formula  symmetry  case  measured  functional  remark  calculated band gap E_g [eV]
PrRu3C2  P6/mmm  -  -  r2SCAN  -  0.00
Cs2O  R-3m  (11-20) surface, 8.5 Å film  bulk Cs2O (R-3m): band gap = 2.0 eV  PBE  -  0.62
PbSiS3  R3c  -  -  PBE0@PBE  -  2.76
trigonal Cd2IP (11-20) surface  P3m1, #156  6.5 Å thick film  -  HSE06@PBE  -  2.28
cubic As3Co4SbTi4  P-43m, #215  -  -  PBEsol  -  1.23
SiO2  P6422  -  SiO2 (phase not stated): band gap = 9.0 eV (300 K)  PBEsol  -  5.90
zinc-blende BP  -  -  band gap = 2.0 eV (zinc blende)  HSE06  doubtful: the k-points may have missed a band edge, or a crossing of bands  2.28
GaAl4AsSb4  P1  (010) surface, 4.3 Å film  -  r2SCAN  -  1.75
tetragonal BLiO2  I-42d, #122  -  BLiO2 (P21/c): optical gap = 7.56 eV (vacuum-UV transmission cutoff)  PBEsol+D3  -  7.19
rutile HfO2 (100) surface  P42/mnm, #136  12.0 Å thick film  bulk HfO2 (monoclinic, P21/c): band gap = 5.7 eV  HSE06@PBE  -  5.93
trigonal C3NbSi2  P3m1, #156  -  -  LDA  -  0.00
monoclinic tin silicide SnSi5  P21/m, #11  -  -  HSE06  -  0.79
γ-GaSe  R3m  sheet, 2 layers  GaSe (R3m): band gap = 2.3 eV (film, doped, 3 layers, 77 K, Scanning tunnelling spectroscopy)  HSE06@PBE  -  2.20
lead iodide PbI2  -  sheet  -  r2SCAN  -  2.94
monoclinic ordered Zr0.5Ti0.5Si (100) surface  P21/m, #11  10.3 Å thick film  -  PBE  -  0.00
CdCl2  R-3m  sheet, 1 layer  bulk CdCl2 (R-3m): band gap = 6.4 eV (single crystal, near-normal-incidence reflectance)  HSE06@PBE  -  5.33
monoclinic CoGe (100) surface  -  16.9 Å thick film  bulk CoGe (P213): band gap = 0 eV (metallic, no gap)  LDA  -  0.00
Si2GeO6  C2  -  -  PBE  -  4.56
PbMgSeTe  R3m  (11-20) surface, 6.4 Å film  -  HSE06  -  1.30
zinc-blende GaP  F-43m  (110) surface, 5.8 Å film  bulk GaP (cubic, F-43m): band gap = 2.26 eV (300 K)  LDA  -  0.28
orthorhombic cadmium mercury zinc sulfide Cd2Hg2ZnS5 (100) surface  Imm2, #44  4.1 Å thick film  -  revPBE+D3  -  1.92
triclinic ReSSe  P-1, #2  sheet, 2-layer slab  bulk ReSSe (alloy, P-1): optical gap = 1.39 eV (exciton peak in optical absorption)  HSE06@PBE  -  1.81
tetragonal BiN4SbZn2  I-4m2, #119  -  -  PBEsol  -  0.00
TlGaSe2  I4/mcm  (100) surface, 15.6 Å film  bulk TlGaSe2 (C2/c): band gap = 1.93 eV  HSE06@PBE  -  0.96
orthorhombic yttrium indium nitride YIn2N3  Immm, #71  -  -  HSEsol  -  1.17
wurtzite BeSe (11-20) surface  -  14.6 Å thick film  bulk BeSe (adamantine, F-43m): band gap = 4.3 eV (300 K)  rSCAN  -  3.56
rhombohedral Bi2Se3  -  -  band gap = 0.27 eV (tetradymite, 298 K)  GLLB-SC  -  0.64
tetragonal ordered In0.5Al0.5N (110) surface  I-42d, #122  6.6 Å thick film  In0.5Al0.5N (alloy, wurtzite, P63mc): optical gap = 2.56 eV (film, sputtered on sapphire, degenerate n-type 10^20-10^21 cm-3, Burstein-Moss shifted)  HSE06@PBE  -  2.02
Pd  -  (111) film, thickness ≈ 11 Å, Ni substituted for the outermost Pd  -  LDA  -  0.00
rhombohedral bismuth niobium carbide BiNbC2  R3m, #160  -  -  r2SCAN+rVV10  -  0.40
Ga2SSe  P-6m2  -  -  GW (G0W0 from PBE)  -  1.92
palladium gallium antimonide Pd2GaSb  -  (100) film, around 7 Å in thickness, indices relative to the ordered structure's axes, outermost Sb exchanged for As  -  PBE  -  0.00